Computed values

We ran PBE0 on Na2Ca3Si3O10 (C2/c) and found that its calculated band gap is 6.93 eV.
We ran r2SCAN on the (001) surface of BiIn3Te2 (I4/mmm) and found that its work function is 4.32 eV.
When a HfNi4As2(211) slab (P42/mnm) is calculated with RPBE, the adsorption energy of H by RPBE is -0.44 eV, the adsorption energy of N by RPBE is -0.07 eV and the adsorption energy of H less that of N by RPBE is -0.36 eV.
Experimentally, Mn3Ge (D0_22, I4/mmm) has a saturation magnetisation of 0.09 T (298 K). Experimentally, Mn3Ge (P63/mmc) has an ordered moment of 2.2 μB (for Mn, give or take 0.1, at 10 K, by polarised neutron diffraction, on a single crystal). We ran r2SCAN on Mn3Ge (Cmcm) (remark: the magnetic order is undecided) and found that its largest atomic moment is 3.76 μB, its magnetisation is 0.00 T and its size of the spin polarisation at Fermi level is 0.00 %.
We ran r2SCANh on B20 CrSi (remark: the magnetic order is undecided) and found that its net magnetic moment is 0.27 μB/atom.
We ran r2SCAN on Na5Ag3S4 (Pccm) and found that its density is 3.50 g/cm³, its energy above competing phases is 27 meV/atom and its cohesive energy is 3.01 eV/atom.
When Zn3Al2SeS5 (R3) is calculated with G0W0@r2SCAN, before the exciton, the calculated band gap by G0W0, before the exciton is 3.96 eV.
When a Zr5Al3N(11-21) slab (P63/mcm) is calculated with r2SCAN, the surface energy is 1.92 J/m2.
We ran r2SCAN on RuSe2 (Pnnm) and found that its bulk modulus is 141 GPa.
We ran r2SCAN on Na2CuP (Cmcm) and found that its density is 3.01 g/cm³, its energy above competing phases is -37 meV/atom and its cohesive energy is 2.83 eV/atom.
We ran r2SCAN on a ReP3(100) slab (Pnma) (remark: may be polar) and found that its surface energy is 1.55 J/m2.
We ran r2SCAN on Y31MoAg32 (Im-3m) and found that its bulk modulus is 73 GPa.
When Cd2In2O5 (Ima2) is calculated with r2SCAN, the shear modulus is 35 GPa and the Young's modulus is 98 GPa.
We ran r2SCAN on Y2GeO5 (C2/c) and found that its net magnetic moment is 0.00 μB/atom.
We ran r2SCAN+rVV10 on an interstitial H atom in Zn2Sn2Sb3P (C2) and found that its volume that one added H atom takes up is 21.1 Å³ and its change of the cell's net moment with one H atom added is 0.00 μB.
We ran r2SCAN+rVV10 on SrPd2Bi2 (P21/m) and found that its density is 9.48 g/cm³, its energy above competing phases is -15 meV/atom, its cohesive energy is 3.80 eV/atom and its states at Fermi level is 0.41 per eV per atom.
When Mg3Au2Zn (Cmmm) is calculated with r2SCAN, the density is 8.45 g/cm³, the cohesive energy is 2.69 eV/atom and the states at Fermi level is 0.27 per eV per atom.
We ran r2SCAN on a HgZnGe2As4(121) slab (I-4) and found that its surface energy is 0.56 J/m2.
We ran HSE06 on BaW2O6 (Cmcm) and found that its largest atomic moment is 0.22 μB and its magnetisation is 0.09 T.
As measured, Mg3BN3 (P63/mmc) has a volume of 12.46 Å³/atom (diffraction). When hexagonal Mg3BN3 is calculated with PBEsol, the volume is 12.4 Å³/atom.
When a UHf3N4(01-18) slab (R-3m) is calculated with r2SCAN, the surface energy is 1.66 J/m2.
We ran r2SCANh on AgCu15Zn8Si8S32 (P1) and found that its volume is 18.1 Å³/atom.
When a EuH(100) slab (Fm-3m) is calculated with r2SCAN, the surface energy is 0.53 J/m2.
When a neutral Te vacancy in Cu2MgSiTe4 (I-4) is calculated with r2SCAN+rVV10, the change of the net moment by a vacancy is 0.00 μB.